Compound	Space group	Method	Remark	net magnetization [μB per atom]	measured
La2RhAu	Amm2	r2SCAN meta-GGA	-	0.0	-
GdNiSi2	Cmcm	r2SCAN meta-GGA	-	0.0	-
Bi4I	C2/m	r²SCAN+D4	-	0.0	-
MnC6I2	P-3m1	r²SCAN+rVV10	the magnetic order is undecided	0.6	-
Na2MgF4	Cmmm	r2SCAN meta-GGA	-	0.0	-
LuBO3	P21/c	r2SCAN meta-GGA	-	0.0	-
K2FeF6	Fm-3m	DFT (PBE)	-	0.2	-
MnFeB2	Amm2	r2SCAN meta-GGA	-	1.1	MnFeB2 (alloy, Pnma): saturation moment per atom 0.6816 μB (magnetometry)
LaYGe3	Cmme	r2SCAN meta-GGA	-	0.0	-
LiSbO3	Pnna	HSE06 hybrid DFT	-	0.0	-
Be2Si	Fm-3m	r2SCAN meta-GGA	-	0.0	-
Li16CaMg12	I-43m	r2SCAN meta-GGA	-	0.0	-
MgMnInS4	Imma	r2SCAN meta-GGA	-	0.6	-
Th2Co9Ni8	R-3m	r2SCAN meta-GGA	-	0.9	-
RbCoF4	P4/mmm	HSE06 hybrid DFT	-	0.0	-
Pb2(C2O4)Cl2	C2/m	r²SCAN+rVV10	-	0.0	-
KTaO3	Ima2	r2SCAN meta-GGA	-	0.0	-
Cu5Be3Zn2	P4/mmm	r2SCAN meta-GGA	-	0.0	-
Mo3S4	P-1	r2SCAN meta-GGA	-	0.1	-
KCuI3	C2/m	r2SCAN meta-GGA	-	0.0	-
CrRuP4	P2/m	r²SCAN+rVV10	-	0.0	-
TlLaHf2S6	C2/m	r2SCAN meta-GGA	-	0.0	-
CoO	Pm-3n	r²SCAN+U	-	0.0	-
Li6SrON2	P-3m1	r2SCAN meta-GGA	-	0.0	-
HfONH	Pnma	r²SCANh	-	0.0	-
Ti2Ni2Sn	P4/mbm	r2SCAN meta-GGA	-	0.0	-
KLiFe2O4	Pc	r2SCAN meta-GGA	-	0.0	-
Co2CuBe3	P-3m1	r2SCAN meta-GGA	-	0.0	-
YCuTe2	Pnma	r2SCAN meta-GGA	-	0.0	-
AgHS	P213	r2SCAN meta-GGA	-	0.0	-
AuI	P42/ncm	HSE06 hybrid DFT	-	0.0	-
CrRuCl6	R3	r²SCAN+U	-	0.0	-